DFT results

Crystal  Symmetry  Case  Method  Remark  Result  experimental value
Pd  Fm-3m  -1% equibiaxial strain in (001)  DFT (PBEsol)  -  average volume per atom 14 Å³/atom  unstrained Pd (Fm-3m): volume 14.75 Å³/atom (diffraction)
ordered Hf₀.₅Zr₀.₅O₂  Cmmm  +3% uniaxial deformation along [100], cell otherwise fixed  DFT (PBEsol)  -  static εr 39  Hf0.5Zr0.5O2 (alloy, Pca21): static permittivity 36 (10 nm film, 1 kHz, zero bias, oxygen-rich (10 s ozone dose), ferroelectric, small-signal capacitance)
WSeTe  P-3m1  +2% equibiaxial strain in (0001)  r²SCAN+D3(BJ)  -  unit-cell edge length a 3.483 Å; lattice parameter c 13.50 Å; D_calc 9.140 g/cm³; average distance from each atom to its closest neighbor 2.615 Å; min. Te–1NN distance 2.719 Å; longest Te–X distance (X = first-shell neighbor) 2.719 Å  -
TlCdLaMoO6  F-43m  -  AM05  -  conduction-band effective mass 1.87 m₀  -
Zr3Hf3N8  Imm2  -  DFT (PBE)  -  unit-cell edge length a 6.440 Å; lattice constant b 6.465 Å; lattice parameter c 9.125 Å; D_calc 8.054 g/cm³; average distance from each atom to its closest neighbor 2.129 Å  -
Sn3Si5  P3m1  -  DFT (PBE)  -  D_calc 4.032 g/cm³; average distance from each atom to its closest neighbor 2.507 Å; unit-cell edge length a 4.122 Å; lattice parameter c 13.90 Å; average of the 4 shortest interatomic distances from the Sn site 2.675 Å  -
MoReS₂Se₂  P3m1  -  DFT (r2SCAN)  -  magnetization M 0.1 μ_B/atom  -
Zr₃S₄  Cmmm  +1.5% equibiaxial strain in (100)  DFT (PBE)  -  longest Zr–X distance (X = first-shell neighbor) 2.674 Å; out-of-plane strain ε⊥ for the (100) orientation -1.395 %  -
WP  P-6m2  at 2.5 GPa  DFT (PBE)  -  calculated band gap 0.0 eV  WP (Pnma) at ambient pressure: band gap 0 eV (a metal, no gap)
Fe₂CoPt  Cmcm  -  DFT (PBEsol)  -  D_calc 12.45 g/cm³; average distance from each atom to its closest neighbor 2.430 Å; unit-cell edge length a 5.695 Å; lattice constant b 8.412 Å; lattice parameter c 4.073 Å; average of the 14 shortest interatomic distances from the Pt site 2.697 Å  -
WSe2  -  sheet  DFT (r2SCAN)  -  unit-cell edge length a 3.314 Å; average distance from each atom to its closest neighbor 2.534 Å; thickness d from the bottommost to the topmost atom 3.322 Å  -
GeSb₂S₄  -  2D form  HSE06@PBE  doubtful  electron affinity 4.7 eV  -
Pb₂SnTiO₆  Amm2  -  HSEsol  -  calculated band gap 3.1 eV  -
In4GaAlP6  Cm  +3% uniaxial strain along [100]  DFT (r2SCAN)  -  harmonic mean of the directional hole effective masses 0.212 m₀  -
rutile HfO₂  -  -  DFT (PBEsol)  -  calculated Eg (direct) 3.838 eV  HfO2 (monoclinic, P21/c): smallest direct gap 5.61 eV (powder, 300 K, diffuse reflectance)
ordered Hf₀.₂₅Ti₀.₇₅N  Pm-3m  -  DFT (PBEsol)  -  unit-cell edge length a 4.297 Å; D_calc 7.916 g/cm³; average distance from each atom to its closest neighbor 2.148 Å  -